Computed values

compound, symmetry, case, method, remark, result, measured
ScB₇N₈, Amm2, -, GFN1-xTB (tight binding), -, theoretical energy gap 0.55 eV, -
ordered Cd₀.₅Zn₀.₅Se₀.₅Te₀.₅, P3m1, +1.6% uniaxial strain along [11-20], Stillinger-Weber (force field), -, cell volume per atom 28.0 A^3/atom, -
zinc-blende lead selenide, -, -, HSE06@PBE, -, theoretical minimum direct band gap 1.562 eV, "PbSe (rocksalt, Fm-3m): smallest direct gap = 0.29 eV (300 K, direct)"
Li₂TiMoO₆, R3, -, MACE-MPA-0 (machine-learned potential), -, cell volume per atom 10.5 A^3/atom, -
PtSSe, P-6m2, on the lattice of MoSSe, PBE+D3(BJ), -, wavenumber of the lowest-lying optical phonon at the Brillouin zone centre (negative if imaginary) -37.80 cm⁻¹, -
HfGeCSi, P3m1, -, PET-OMAD-S (machine-learned potential), -, formation energy -0.09 eV per atom, -
TiSSe, -, "2D sheet, on the lattice of MoSSe", PBE, doubtful, E_vac − EF 5.56 eV, -
Fe₅Co₃PtNi, Amm2, -2% biaxial strain in the (001) plane, PBEsol, -, a-axis length 3.481 Å; b 3.551 Å; cell parameter along the c axis 18.13 Å; density 10.52 g cm⁻³; average distance from each atom to its closest neighbor 2.470 Å; shortest center-to-vertex distance in the Fe coordination polyhedron 2.452 Å, -
MgCd2ZnSe4, P3m1, -, SevenNet-0+D3(BJ) (machine-learned potential), without LO-TO splitting, top zone-centre optical mode 281 cm⁻¹, -
VCoSi, P6̄2m, -, PBEsol, -, density of electronic states g(E) within roughly 0.2 eV on either side of the Fermi level 1.114 states/eV per atom, -
ErS, P63/mmc, -, PET-OMat-S (machine-learned potential), -, formation energy -1.85 eV per atom, -
Nd₃Ni₂Al₂Ge, Cmcm, -, PBE, -, formation energy -0.58 eV per atom, -
BaFe2HfO6, R3, -2% biaxial strain in the (10-10) plane, PBE, doubtful, direction-averaged hole mass mh (harmonic mean) 3.590 mₑ, -
Co₅Pd₂, C2/m, +3% biaxial strain in the (100) plane, EAM (force field), -, "strain energy 17.53 meV atom⁻¹; average in-plane normal stress (+ tensile, − compressive) 7.350 GPa", -
Pt₃Pd₅Si₄, P3m1, -, MACE-MPA-0 (machine-learned potential), -, wavenumber of the lowest-lying optical phonon at the Brillouin zone centre (negative if imaginary) 56.29 cm⁻¹, -
gallium arsenide, -, -, SevenNet-0 (machine-learned potential), -, Hill shear modulus 26.41 GPa; E_VRH 68.85 GPa; elastic constant C11 85.38 GPa; elastic constant C12 44.89 GPa; elastic constant C44 31.55 GPa; Poisson's ratio νH in the Hill approximation 0.303, "shear modulus = 46.6 GPa, Young's modulus = 117 GPa, C11 = 118.8 GPa (single crystal, 300 K), C12 = 53.8 GPa (zinc blende, 300 K), C44 = 59.4 GPa (at room temperature, on a single crystal), Poisson's ratio = 0.23"